Boltzmann equation in r2SCAN+rVV10 gives the magnesium cadmium selenide Mg2CdSe3 (space group No. 9) a max/min LTC anisotropy at room temperature (DFT-r2SCAN + BTE) of 1.16, a worst-direction phonon thermal conductivity k_ph at room temperature (Boltzmann transport, r2SCAN) of 5.01 W/m-K, an average phonon broadening relative to mode frequency at room temperature from the BTE with the r2SCAN functional of 1.02 %, a directionally averaged lattice thermal conductivity κ_L at room temperature from the r2SCAN phonon BTE of 5.33 W/m-K and a mean phonon thermal conductivity κ_ph at room temperature and 20 nm grain size calculated using r2SCAN with van der Waals corrections of 1.51 W/m-K.

r2SCAN+rVV10 gives Cu2SnTeS2 (space group No. 36) a magnetic moment of 0.00 μB per atom.

rev-vdW-DF2 predicts that InGeTe3 (space group No. 148) has a calculated energy band gap of 0.30 eV.

PBEsol+DMFT at 600 K with no U on the anions, paramagnetic, at long wavelengths predicts that Fe-langasite Sr3Fe3NbSi2O14 has a static electronic refractive index (DFT+DMFT) of 1.903.

r2SCAN+rVV10 gives ordered CuGaTe1.5S0.5 (space group No. 42) a V/N of 24.6 A^3/atom.

r2SCAN+U predicts that orthorhombic perovskite terbium orthoferrite (remark: 4f moments left out) has a magnetic moment of 0.00 μB per atom.

DFT-r2SCAN gives BaMg5P4 (space group P-3m1) a V/N of 22.2 A^3/atom.

DFT-r2SCAN gives kagome iron germanide a B_0 of 116 GPa. In the lab, it shows a bulk modulus of 135 GPa (hexagonal kagome parent cell, single crystal, high-pressure single-crystal XRD).

r2SCAN+rVV10 gives Sm3WO6(BO3) (space group No. 173) a B_0 of 144 GPa.

DFT-HSE06 gives CaZn2N2 (space group P-3m1) a magnetic moment of 0.00 μB per atom.

HSE06 with spin-orbit coupling gives the copper cadmium gallium sulfide CuCdGaS3 (space group No. 8) a m*_DOS,e (n side) of 0.21 m₀ and a calculated difference between the lowest direct and fundamental band gaps (E_dir − E_g) of 0.00 eV.

r2SCAN+rVV10 predicts that Tl2SnTeSe4 (space group No. 140) has a B_0 of 31 GPa.